Computed values

With HSE12, we obtain for the (100) surface of HgTlCl (P4/nmm) (10.9 Å film) a calculated energy gap of 1.43 eV.
Calculations on the (11-20) facet of SnPbMgSe3 (P3m1, trigonal) (8.3-Å-thick slab) with revTPSS yield a calculated energy gap of 1.42 eV.
With HSE06, we obtain for CsHoSe2 (R-3m, rhombohedral) a calculated energy gap of 2.52 eV.
With HSE06, we obtain for Zn2GeSe4 (I-42d, tetragonal) a calculated energy gap of 1.53 eV.
With HSE06, we obtain for the (110) facet of CuIrO4 (I41md, tetragonal) (4.4-Å-thick slab) a calculated energy gap of 0.00 eV.
Calculations on the (001) facet of AlV4Se8 (F-43m, cubic) (10.1-Å-thick slab) with HSE06 yield a calculated energy gap of 1.44 eV.
Calculations on MgSO4 (I41/amd, tetragonal) with LDA yield a calculated energy gap of 5.83 eV.
With HSE06, we obtain for Ag6YMg5 (P2/m, monoclinic) a calculated energy gap of 0.00 eV.
With HSE06, we obtain for the (100) facet of NiIrBaSi2 (I-4m2, tetragonal) (4.0-Å-thick slab) a calculated energy gap of 0.00 eV.
Calculations on a thin (001)-oriented layer of NaP (approximately 10 Å thick, with K on the outermost Na sites) with PBEsol yield a calculated energy gap of 0.81 eV.
Calculations on the (10-10) surface of LaRh2 (P63/mmc) (9.3 Å film) with PBEsol yield a calculated energy gap of 0.00 eV. Experimentally, bulk LaRh2 (Fd-3m) has a band gap of 0 eV (a metal, no gap).
Calculations on Ga2Al3P3Sb2 (Imm2) with HSEsol yield a calculated energy gap of 1.47 eV.
Calculations on galena (PbS) (Fm-3m) with MN15-L yield a calculated energy gap of 0.71 eV. Experiment gives it a band gap of 0.41 eV (bulk).
Calculations on ordered RbO2I0.75Cl0.25 (Imm2, orthorhombic) with HSE06 yield a calculated energy gap of 2.05 eV.
Calculations on AlGaAgCuTe4 (C2, monoclinic) with HSE06 yield a calculated energy gap of 0.97 eV.
Calculations on the (110) facet of CuAgCa4N2 (Amm2, orthorhombic) (4.3-Å-thick slab) with PBEsol yield a calculated energy gap of 0.00 eV.
With r²SCAN+SOC, we obtain for the (10-10) facet of InTiHfN (P-3m1, trigonal) (8.2-Å-thick slab) a calculated energy gap of 0.00 eV.
With r²SCANh, we obtain for ordered Mg0.4Zn0.6S (C2, monoclinic) a calculated energy gap of 3.87 eV.
Calculations on the (010) facet of AgFeY3 (P21/m, monoclinic) (3.8-Å-thick slab) with PBEsol yield a calculated energy gap of 0.00 eV.
Calculations on Pd2PtHf (I4/mmm, tetragonal) with HSE12s yield a calculated energy gap of 0.00 eV.
With PBEsol, we obtain for CdHgTe2 (Pmn21) (remark: doubtful: the gap is so narrow that the bands may be crossed or inverted) a calculated energy gap of 0.06 eV.
Calculations on Tl4Hg2SeO (P2/m, monoclinic) with r2SCAN (remark: doubtful: it relaxed to a cell whose proportions differ from the given one's by over 8%) yield a calculated energy gap of 0.00 eV.
Calculations on PtSiGe (P4/mmm, tetragonal) with HSE06 yield a calculated energy gap of 0.00 eV.
With GLLB-SC, we obtain for an ultrathin sheet of 6H-PbI2 (3 layers thick) a calculated energy gap of 3.95 eV. Experimentally, PbI2 (R-3m) has a band gap of 2.98 eV (film, 1 layer, scanning tunnelling spectroscopy).